{"formula": "double perovskite Ba2MgWO6", "measured": "a = 8.099 Å (powder X-ray diffraction)", "xc": "GGA-PBEsol", "density [g/cm³]": 7.311, "average nearest-neighbor distance [Å]": 2.135, "lattice constant a [Å]": 8.072, "average nearest-neighbor distance at the 6-coordinate Mg site [Å]": 2.102}
{"formula": "KMnOSe", "sg": "P4/nmm", "xc": "BEEF-vdW", "remark": "not the ground state", "N(E) within ~0.2 eV of E_F [states/eV per atom]": 0.626, "spin polarization near the Fermi level [%]": 98.88, "maximum local spin moment [Bohr magnetons]": 4.022}
{"formula": "Sr2FeWO6", "sg": "Fm-3m", "case": "spins ferromagnetic", "measured": "Sr2FeWO6 (P21/c): volume 12.57 Å³/atom (diffraction)", "xc": "BEEF-vdW", "remark": "doubtful: the cell isn't fully relaxed", "volume per atom [Å^3/atom]": 12.4}
{"formula": "SbCl5", "sg": "P2_1/c", "case": "at 4 GPa", "xc": "DFT-LDA", "remark": "without LO-TO splitting", "highest-frequency Γ mode without LO–TO splitting [cm^-1]": 380}
{"formula": "sodium indium arsenide (NaInAs)", "sg": "P-1", "xc": "PET-OMAD-S (machine-learned potential)", "lowest optical-branch frequency at the BZ center (negative for an imaginary mode) [cm^-1]": 71.44}
{"formula": "Ru2ZnGa intermetallic", "sg": "I4/mmm", "case": "using the Fe2ZnGa cell parameters", "xc": "r²SCAN", "N(E) within ~0.4 eV of E_F [states/eV per atom]": 0.834}
{"formula": "WAl2OF5", "sg": "I4mm", "xc": "r²SCAN", "calculated bandgap energy [eV]": 0.00}
{"formula": "LuNiZn4 intermetallic", "sg": "F-43m", "xc": "GGA-PBEsol", "formation energy from the elements [eV/atom]": -0.20}
{"formula": "Mg2Hg2SSe3", "sg": "R3m", "xc": "HSE", "volume per atom [Å^3/atom]": 27.0}
{"formula": "molybdenum chromium carbide (Mo2Cr2C3)", "sg": "C2/m", "case": "+1.5% uniaxial deformation along [010]", "xc": "r²SCAN", "lattice constant a [Å]": 10.01, "cell parameter along the b axis [Å]": 3.069, "length of lattice vector c [Å]": 5.070, "density [g/cm³]": 7.386, "average nearest-neighbor distance [Å]": 1.996, "smallest first-neighbour distance of carbon [Å]": 1.952}
{"formula": "Ni5Pd2Zn intermetallic", "sg": "I4/mmm", "xc": "r²SCAN", "N(E) within ~0.2 eV of E_F [states/eV per atom]": 0.968, "spin polarization near the Fermi level [%]": -68.94, "maximum local spin moment [Bohr magnetons]": 0.617}
{"formula": "cerium gold silicide (CeAu6Si2)", "sg": "P4/mmm", "xc": "GGA-PBEsol", "spin polarization near the Fermi level [%]": 59.01, "maximum local spin moment [Bohr magnetons]": 0.624}
{"formula": "rocksaline MgMoN2", "case": "shear strain of +1.5% between the [11-20] and [0001] directions", "xc": "r²SCAN", "strong-absorption onset (α = 10 μm⁻¹) [eV]": 2.236, "reflectance at 589 nm [%]": 37.40, "index of refraction n for 589 nm light": 4.129, "Im(ñ) at 589 nm": 0.275, "index of refraction n for 193 nm light": 2.426, "Im(ñ) at 193 nm": 2.078}
{"formula": "Mg2CdGeSe4", "sg": "Cm", "xc": "r²SCAN", "remark": "doubtful: it includes the strain energy of another functional's geometry", "formation energy from the elements [eV/atom]": -0.91}
{"formula": "PbCa2CuSi2O8", "sg": "P-3m1", "case": "using the BaCa2CuSi2O8 cell parameters", "xc": "revTPSS", "calculated bandgap energy [eV]": 0.00}
{"formula": "copper chromium sulfide (CuCrS2)", "sg": "R3m", "measured": "volume 16.35 Å³/atom (300 K, diffraction)", "xc": "MACE-MPA-0 (machine-learned potential)", "volume per atom [Å^3/atom]": 18.5}
{"formula": "HfBi intermetallic", "sg": "P2_13", "xc": "GGA-PBEsol", "density [g/cm³]": 13.82, "average nearest-neighbor distance [Å]": 2.957, "lattice constant a [Å]": 5.711, "average nearest-neighbor distance at the 13-coordinate Hf site [Å]": 3.268}
{"formula": "Ru7Ir intermetallic", "sg": "P4/mmm", "xc": "MGGAC", "calculated bandgap energy [eV]": 0.00}
{"formula": "potassium aluminum gallium sulfide (K2AlGaS4)", "sg": "C2", "xc": "GGA-PBEsol", "average nearest-neighbor distance at the 12-coordinate K site [Å]": 3.716}
{"formula": "AgGa2S3Br", "sg": "Cm", "xc": "PET-MAD-S 1.6 (machine-learned potential)", "formation energy from the elements [eV/atom]": -0.79}
{"formula": "silver indium telluride (AgInTe2)", "sg": "P3m1", "xc": "r²SCAN", "N(E) within ~0.2 eV of E_F [states/eV per atom]": 0.122}
{"formula": "zirconium platinum sulfide (ZrPtS4)", "sg": "P2/m", "case": "(100) plane strained biaxially by +2%", "xc": "rev-vdW-DF2", "effective mass of electrons [m_e]": 0.44}
{"formula": "C14H10Br2", "sg": "P2_1/c", "case": "at 1 GPa", "xc": "HSE06+D3", "calculated bandgap energy [eV]": 4.54}
{"formula": "Mg3LuAl2N3O3", "sg": "C2/m", "xc": "HISS", "calculated bandgap energy [eV]": 4.95}